DFT results

| crystal | space group | case | functional | remark | result | experimental value |
|---|---|---|---|---|---|---|
| ScZn3AlO6 | R3m, #160 | at 1.5 GPa | r2SCAN | - | electron band mass 0.36 m₀ | - |
| MnGeSe4 | P2/m, #10 | FM spin arrangement | rev-vdW-DF2 | - | atomic volume 21.7 Å^3/atom | - |
| Ca2MgNi4Al3 | P-4m2, #115 | - | LAK | - | electronic density of states near the Fermi level (within about 0.2 eV) 0.558 states/eV per atom | - |
| matlockite-type BaFBr | P4/nmm, #129 | - | PBEsol | - | atomic volume 24.7 Å^3/atom | volume 25.20 Å³/atom (diffraction) |
| MoNi4Cu | I422 | - | WC | - | electronic density of states near the Fermi level (within about 0.2 eV) 0.991 states/eV per atom | - |
| Mn2PtIn3 | P4/mmm, #123 | - | MACE-MPA-0 (machine-learned potential) | - | B_0 76 GPa | - |
| CaPd6Bi | Cmmm, #65 | atomic ordering with P4/mmm symmetry | PBEsol | - | atomic volume 16.7 Å^3/atom | - |
| Cd5OTe4 | I-4m2, #119 | -2.4% [001] uniaxial strain | r2SCAN | - | hole effective mass (harmonic mean over directions) 0.799 m₀; energy relative to the unstrained structure 1.485 meV/atom; applied uniaxial stress (σ > 0 for tension) -0.636 GPa | - |
| SrInB2O6 | R-3, #148 | - | MACE-MPA-0 (machine-learned potential) | - | VRH shear modulus G 28.52 GPa; E_Hill 77.24 GPa; elastic modulus C11 159.6 GPa; elastic modulus C12 77.97 GPa; elastic modulus C13 63.74 GPa; elastic modulus C33 97.57 GPa | - |
| Bi2GeO5 | Cmc2_1, #36 | (001)-plane biaxial strain: +3% | rev-vdW-DF2 | - | computed electronic band gap 2.58 eV | Bi2GeO5 (orthorhombic, Cmc21): optical gap 3.35 eV (powder, nanostructure, from absorption edge near 370 nm, nanosheet microflowers, UV-vis diffuse reflectance) |
| CdHgZn2S4 | Ama2, #40 | - | PET-OMat-S (machine-learned potential) | - | VRH shear modulus G 23.70 GPa; E_Hill 62.66 GPa; highest Gamma-point phonon wavenumber of the calculated cell 308.7 1/cm; energy relative to the I-4 ordering 14.96 meV/atom; isotropic Poisson ratio (VRH) 0.322; polycrystalline longitudinal sound velocity 4.199 km s⁻¹ | - |
| MgAu2SiS4 | I-42m, #121 | - | LDA | - | hole effective mass (harmonic mean over directions) 0.312 m₀ | - |
| In2Ga2AsSb3 | R-3m, #166 | -1.5% [0001] uniaxial strain | r2SCAN-L | doubtful | electronic density of states near the Fermi level (within about 0.2 eV) 0.604 states/eV per atom | - |
| C9H5N | P-1, #2 | at 3 GPa | rVV10 | - | atomic volume 9.2 Å^3/atom | C9H5N (P-1) at ambient pressure: volume 11.28 Å³/atom (120 K, diffraction) |
| Ca4TiN4 | P-1, #2 | -1% [001] uniaxial strain | optPBE-vdW | - | computed electronic band gap 1.62 eV | - |
| Y8Fe2InGa5 | I4/mmm, #139 | - | r2SCAN | - | total magnetic moment per atom 0.18 Bohr magnetons per atom | - |